crystal  space group  system  theory  remark  result  experiment
Nb2B2C  R-3m  -  DFT-PBEsol  -  ωln 32.4 meV; λL (clean limit) 50 nm; superconducting coherence length in the clean limit 31 nm; superconducting gap variation over the Fermi surface 32 %; λep⟨(ħω)²⟩ 1579 meV²  -
GaSeCl  P3m1  -  HSE06+D3  -  formation energy per atom -0.99 eV per atom  -
NiBe2  Fd-3m  -  DFT-PBEsol  -  ρ 5.15 g/cm³; formation energy with respect to competing phases 51 meV/atom; DOS at the Fermi level 0.62 per eV per atom  -
(114)-oriented BePdSe2 surface  P42/mmc  -  DFT-r2SCAN  -  ionization potential (IP) 5.88 eV  -
(011)-oriented post-perovskite CaIrO3 surface  -  -  DFT-r2SCAN  -  surface energy σ 1.31 J/m^2  -
Mg4W2O9  C2/c  -  r²SCAN+U  -  ρ 6.30 g/cm³; formation energy with respect to competing phases 64 meV/atom  -
Ba3NiO4  R-3  -  r²SCAN+U  -  net magnetic moment μ 0.00 μB/atom  -
Ag2AlO2  R-3m  -  DFT-r2SCAN  -  average volume per atom 11.7 Å³/atom  -
Sc2O3  R-3c  temperature: 300  DFT-r2SCAN  -  c-axis lattice thermal conductivity at 300 K from the Boltzmann transport equation with r2SCAN 15.71 W/mK  Sc2O3 (Ia-3): thermal conductivity = 18 W/(m K) (295 K)
beta-BiAsO4  -  -  DFT-r2SCAN  -  G-modulus 43 GPa; E-modulus 118 GPa  -
LiGaCr4O8  F-43m  -  r²SCAN+U  -  average volume per atom 10.1 Å³/atom  -
FeBe4B  R3m  -  DFT (LDA)  the magnetic order is undecided  max. atomic moment 0.30 μ_B; magnetization 0.10 T; absolute value of the spin polarization at EF 39 %; energetic preference for ferromagnetism over the lowest-lying alternative ordering 1 meV per magnetic atom  -
KYMg4Se4S2  P-3m1  temperature: 300  DFT-r2SCAN  -  c-axis lattice thermal conductivity at 300 K from the Boltzmann transport equation with r2SCAN 2.31 W/mK  -
LaGaN2  Pna21  -  DFT-r2SCAN  -  static εr 19.1  -
Sc4SnS8  C2/m  -  DFT-r2SCAN  -  net magnetic moment μ 0.00 μB/atom  -
RuOs3B4  P-6m2  -  DFT-HSE06  -  ρ 14.70 g/cm³; formation energy with respect to competing phases 0 meV/atom  -
spinel LiV2O4  -  -  DFT-r2SCAN  -  bulk modulus B 151 GPa  -
ordered Hf0.5Zr0.5S3  Pm  temperature: 300  r²SCAN+rVV10  -  max. principal κL (300 K, BTE, r2SCAN) 21.46 W/mK; Tr(κL)/3 of the isotopically pure material at 300 K (BTE, r2SCAN functional) 11.20 W/mK; proportion of heat-carrying phonon scattering due to four-phonon interactions in an r2SCAN BTE calculation at 300 K 9.0 %; Λ50 at 300 K (phonon BTE, r2SCAN) 73.8 nm; r2SCAN-BTE κl ∥ a at 300 K 10.16 W/mK; component of the lattice thermal conductivity tensor along b at 300 K (DFT-r2SCAN, BTE) 21.46 W/mK  -
NaGdTi2O6  Cmcm  -  HSE06, on the structure from r²SCAN, of the electrons alone, at long wavelengths  -  double refraction 0.117; refractive index n 2.272  -
YLF (LiYF4)  -  temperature: 100  DFT-HSE06  -  lattice contribution to the thermal conductivity at 100 K, maximum over all directions (Boltzmann transport, HSE06) 32.22 W/mK; directionally averaged lattice thermal conductivity κL of the isotopically pure crystal at 100 K from the HSE06 phonon BTE 28.27 W/mK; 4ph share of the total scattering rate of heat-carrying phonons at 100 K (HSE06 phonon BTE) 1.0 %; κ-weighted median phonon MFP (HSE06, BTE, 100 K) 263.6 nm; HSE06 lattice thermal conductivity in the a direction at 100 K from the phonon BTE 26.23 W/mK; lattice contribution to the thermal conductivity along b at 100 K (Boltzmann transport, HSE06 hybrid functional) 26.23 W/mK  -
HgBeTe2  I-42d  -  HSE06+D3  -  formation energy per atom -0.31 eV per atom  -
K4MgP14  C2/c  -  DFT-r2SCAN  -  average volume per atom 27.4 Å³/atom  -
(0001)-oriented Sc2B2Se surface  R-3m  -  DFT-r2SCAN  -  surface energy σ 1.30 J/m^2  -
V3SbO10  Pc  -  r²SCAN+rVV10 with the gap of HSE06, with independent particles  -  film extinction coefficient at 248 nm 1.08; n_film(248 nm) 2.67  -
(001)-oriented NaAlTi7O16 surface  Pmm2  -  DFT-r2SCAN  -  surface energy σ 0.13 J/m^2  -
Co4Rh2O9  P-3c1  -  DFT-r2SCAN  -  formation energy per atom -1.15 eV per atom  -
Sb2S5  P21  -  DD-RSH-CAM with spin-orbit coupling  -  theoretical bandgap energy 2.66 eV  -
CuPtO2  Pmna  temperature: 300  Boltzmann equation in PET-MAD, on a structure that the potential relaxed and DFT didn't  -  wave-like tunneling fraction of κL at 300 K from the Boltzmann transport equation with a machine learning potential 0.59 %; fractional four-phonon scattering rate Γ4/Γ_tot of heat-carrying phonons at 300 K from the Boltzmann transport equation (BTE) using an ML interatomic potential 14.8 %; phonon mean free path at which the normalized cumulative κL reaches 0.5 (BTE with an MLFF, T = 300 K) 98.2 nm; κL along a at 300 K (MLIP, BTE) 30.88 W/mK; κL along b at 300 K (BTE, MLIP) 19.71 W/mK; lattice thermal conductivity along the c axis at 300 K (BTE, MLIP) 26.24 W/mK  -
BaSr5O6  C2/m  -  DFT-r2SCAN  -  G-modulus 54 GPa; E-modulus 135 GPa  -
CsTlBa2V2O8  P21  -  DFT-r2SCAN  -  net magnetic moment μ 0.00 μB/atom  -
Li2Ti3Pt2AuIn3  I-4m2  -  HSEsol  -  net magnetic moment μ 0.00 μB/atom  -
PtIn2  Fm-3m  -  r²SCAN, from the optical spectrum  -  free-carrier plasma frequency ωp 7.96 eV  -